DFT results

- FeW₄N₆ (P3̄m1): r²SCAN volume 10.5 Å³ per atom
- MoS₂ (P6₃/mmc): HSE06+D3 net magnetic moment 0.00 μB per atom
- alpha-Fe₂O₃: r²SCAN+U shear modulus 92.8 GPa, Young's modulus 243 GPa [observed: shear modulus 92.8 GPa (hematite, 298 K), Young's modulus 228 GPa (298 K)]
- Cr₃Te₂Se₂ (C2/m): PBE largest atomic moment 2.88 μB, magnetisation 0.00 T, size of the spin polarisation at Fermi level 0.0 %, lead of parallel spins over the best other order -16 meV per magnetic atom
- NaLuTe₂ (R3̄m): r²SCAN+rVV10 density 6.25 g/cm³, energy above competing phases -109 meV/atom, cohesive energy 4.16 eV/atom
- Rb3TlY2O6 (C2/m): r²SCAN net magnetic moment 0.00 μB per atom
- Ca₃SnH₂ (Cmcm): HSE06 computed band gap 0.55 eV
- Ca₃Ag (Pnma): PBE net magnetic moment 0.00 μB per atom
- Co₃AuN (Pm3̄m), double counting: fixed, kelvin: 600: PBEsol+DMFT at 600 K with a fixed double counting, paramagnetic paramagnet's gap by DMFT 0.0 eV, mass enhancement by DMFT 3.0, electronic heat capacity coefficient γ by DMFT, per formula unit 95.7 mJ/(mol K²), paramagnet's largest lasting local moment along one axis by DMFT 1.0 μB, largest instantaneous local moment along one axis by DMFT 1.65 μB
- Li₃Bi (I4/m): PBE density 4.04 g/cm³, energy above competing phases 95 meV/atom, cohesive energy 2.29 eV/atom [observed: Li3Bi (cubic, Fm-3m): density 4.98 g/cm³]
- K₂HfS₃ (P6₃/mcm): r²SCAN+rVV10 net magnetic moment 0.00 μB per atom
- BeP₂O₄F₄ (P4₁2₁2): r²SCAN+rVV10 density 2.51 g/cm³, energy above competing phases -35 meV/atom, cohesive energy 5.13 eV/atom
- LiCuMnS2 (P21/m): PBE volume 16.4 Å³ per atom
- NaZnB₂O₄F (P2₁): r²SCAN+rVV10 volume 11.1 Å³ per atom
- Ba₂TiO₄ (Ama2): r²SCAN density 5.00 g/cm³, cohesive energy 6.10 eV/atom [observed: Ba2TiO4 (P21/c): density 5.3 g/cm³ (pycnometric)]
- CsCrBr3 (Cmcm): HSE06 computed least direct gap 2.34 eV